DFT results

At the r2SCAN level, face-centered cubic Cu shows a mean atomic volume of 11 Å3/atom. Experimentally, it has a volume of 11.50 Å³/atom (diffraction).

According to r2SCAN, InAg (No. 156) has a mean atomic volume of 21 Å3/atom.

At the PBEsol level, Al2Sc5N7 (No. 12) shows a mean atomic volume of 10 Å3/atom.

According to r2SCAN, ScYO3 (No. 140) has a mean atomic volume of 12 Å3/atom.

According to AM05, AuHf (No. 221) has a mean atomic volume of 19 Å3/atom.

At the PBE level, W2VNb (No. 10) shows a mean atomic volume of 16 Å3/atom.

According to PET-OMat-S (machine-learned potential), sinoite (Si2N2O) ((010) plane strained biaxially by -1%) has a mean atomic volume of 12 Å3/atom. Experimentally, unstrained Si2N2O (Cmc21) has a volume of 11.76 Å³/atom (diffraction).

At the PBEsol level, RbHgH3 (Pm-3m) shows a mean atomic volume of 14 Å3/atom.

According to MACE-MPA-0 (machine-learned potential), ordered Ge0.5Si2Sn0.5C2 (No. 44) has a mean atomic volume of 13 Å3/atom.

According to PW91, VGe2 (No. 139) (at p = 3 GPa) has a mean atomic volume of 15 Å3/atom.

At the r2SCAN+rVV10 level, SnNbS4 (No. 187) shows a mean atomic volume of 21 Å3/atom.

According to PW91, LaBa2SbO6 (No. 12) (at p = 6 GPa) has a mean atomic volume of 16 Å3/atom.